When In2O3 (Ia-3) is measured, the optical gap is 3.75 eV (undoped). At the PBEsol level, Cd substituting for In (site 2 of 2) in bixbyite In2O3 in Ia-3 (1 in 16) shows a theoretical maximum bandgap in the neighbourhood of the Fermi energy of 0.824 eV and a theoretical HOMO-LUMO gap of 0.000 eV.
At the r2SCAN level, gamma-Ge3N4 in Fd-3m shows a theoretical maximum bandgap in the neighbourhood of the Fermi energy of 2.634 eV and a theoretical HOMO-LUMO gap of 2.634 eV.
At the AM05 level, Al₃P₂As in I-4m2, No. 119 shows a theoretical maximum bandgap in the neighbourhood of the Fermi energy of 1.373 eV and a theoretical HOMO-LUMO gap of 1.373 eV.
When TiO2 (P42/mnm) is measured, the band gap is 3.0 eV (rutile, direct). According to TPSS, rutile (titanium(IV) oxide) has a theoretical maximum bandgap in the neighbourhood of the Fermi energy of 1.919 eV and a theoretical HOMO-LUMO gap of 1.919 eV.
At the PBEsol level, B replacing C in beta-salt of tartar (doped with 12.5% boron) shows a theoretical maximum bandgap in the neighbourhood of the Fermi energy of 3.830 eV and a theoretical HOMO-LUMO gap of 0.037 eV.
At the PBEsol level, Sc₃InAlN₅ in Imm2, No. 44 shows a theoretical maximum bandgap in the neighbourhood of the Fermi energy of 0.752 eV and a theoretical HOMO-LUMO gap of 0.752 eV.
When undoped BaSnO3 (perovskite, Pm-3m) is measured, the band gap is 3.1 eV. At the HSE06@PBE level, a neutral O interstitial in cubic barium metastannate in Pm-3m, No. 221 (supercell of 40 atoms) shows a theoretical maximum bandgap in the neighbourhood of the Fermi energy of 2.297 eV and a theoretical HOMO-LUMO gap of 2.297 eV.
When WSeS (P3m1) is measured, the optical gap is 1.89 eV (film, 1 layer, 4 K, reflectance contrast and photoluminescence). According to GFN1-xTB (tight binding), WSeS in P-6m2 (remark: doubtful: it relaxed to a cell whose proportions differ from the given one's by over 8%) has a theoretical maximum bandgap in the neighbourhood of the Fermi energy of 0.962 eV and a theoretical HOMO-LUMO gap of 0.962 eV.
According to HSE06, Al₇P₆As in Cm, No. 8 has a theoretical maximum bandgap in the neighbourhood of the Fermi energy of 2.227 eV and a theoretical HOMO-LUMO gap of 2.227 eV.
Measurements on GaAlO3 (alloy, R-3c) find a band gap of 6.45 eV (film, XPS energy-loss onset). According to LDA, Sn substituting for Ga (6-fold site) in GaAlO3 in Cm (25% Sn) has a theoretical maximum bandgap in the neighbourhood of the Fermi energy of 2.310 eV and a theoretical HOMO-LUMO gap of 0.000 eV.
As measured, Al0.75Ga0.25N (alloy, wurtzite, P63mc) has a band gap of 5.25 eV (film, 300 K, deep-UV photoluminescence). According to HSE06@PBE, the neutral N vacancy (site 1 of 4) in GaAl₃N₄ in Pm, No. 6 (supercell of 32 atoms) has a theoretical maximum bandgap in the neighbourhood of the Fermi energy of 2.902 eV, a theoretical HOMO-LUMO gap of 0.804 eV, a net spin magnetisation per cell of 1 μB and a maximum atom-resolved spin moment of 0.140 μB.
At the HSE06 level, As replacing S (site 4 of 5) in Hf₂ZrS₅Se in P3m1, No. 156 (sublattice concentration 1/20) shows a theoretical maximum bandgap in the neighbourhood of the Fermi energy of 0.421 eV and a theoretical HOMO-LUMO gap of 0.000 eV.
As measured, LaCuOTe (P4/nmm) has a band gap of 2.4 eV (indirect). According to PBE, LaCuOTe in P4/nmm has a theoretical maximum bandgap in the neighbourhood of the Fermi energy of 1.230 eV and a theoretical HOMO-LUMO gap of 1.230 eV.
Experimentally, undoped SiC (4H, P63mc) has a band gap of 3.1 eV (298 K). At the PBEsol level, a neutral interstitial Li atom in carborundum in R3m, No. 160 (54-atom supercell at +2% (111) epitaxial strain) shows a theoretical maximum bandgap in the neighbourhood of the Fermi energy of 1.096 eV and a theoretical HOMO-LUMO gap of 0.000 eV.
According to HSE06, the neutral Hf vacancy in a sheet of HfSSe (supercell of 36 atoms) has a theoretical maximum bandgap in the neighbourhood of the Fermi energy of 1.397 eV and a theoretical HOMO-LUMO gap of 0.200 eV.
At the r2SCAN level, the neutral Ti vacancy in titanium orthosilicate in Pnc2, No. 30 (supercell of 24 atoms) shows a theoretical maximum bandgap in the neighbourhood of the Fermi energy of 1.470 eV and a theoretical HOMO-LUMO gap of 0.000 eV.